Formula	Space group	System	Theory	Remark	Result	measured
rhombohedral Mg2Hg2BeTe5	R3m	-	PET-OMAD-S (machine-learned potential)	-	incompressibility 40 GPa	-
monoclinic SnGe3O7	C2	-	MACE-MPA-0+D3(BJ) (machine-learned potential)	-	minimum optical phonon frequency ω_min at the Γ point (imaginary modes negative) 31.52 1/cm	-
trigonal Se	P3121	-	r²SCAN+rVV10	-	atomic volume 27 Å³/atom	volume 27.26 Å³/atom (diffraction)
MgZnBr4	Cmmm	-	PBEsol+D3(BJ)	-	calculated direct band gap 2.108 eV	-
rhombohedral In2PAs	R3m	+1.5% biaxial strain in the (0001) plane	PBEsol	-	atomic volume 27 Å³/atom	-
hexagonal SnAu	P63/mmc	on the lattice of PtSn	CHGNet 0.3.0 (machine-learned potential)	doubtful: it relaxed to a cell whose proportions differ from the given one's by over 8%; without LO-TO splitting	highest-frequency Γ mode without LO–TO splitting 139 1/cm	-
monoclinic AlSc7N8	C2/m	-1.2% uniaxial strain along [100]	SevenNet-0 (machine-learned potential)	-	E(ε) − E(0) 1.261 meV atom⁻¹; stress along the uniaxial loading direction (positive for tension) -3.067 GPa	-
trigonal VTa2C3	P-3m1	-1.6% uniaxial strain along [0001]	PBE	-	mean lateral strain ε_lat 0.439 %	-
rhombohedral GaAuSTe	R3m	at 1.5 GPa	r²SCAN+rVV10	-	N(E) within ~0.2 eV of EF 0.088 states/eV per atom	-
orthorhombic Ni5CoPdMn	Pmm2	-	PET-OMat-S (machine-learned potential)	-	atomic volume 12 Å³/atom	-
bcc Mo	-	-	PBEsol	-	incompressibility 279 GPa	bulk modulus 261.2 GPa
rhombohedral Sb	R-3m	+1% biaxial strain in the (0001) plane	SevenNet-0 (machine-learned potential)	without LO-TO splitting	highest-frequency Γ mode without LO–TO splitting 132 1/cm	unstrained Sb (R-3m): highest zone-centre phonon 155.8 cm⁻¹ (single crystal, 7 K, femtosecond pump-probe reflectivity)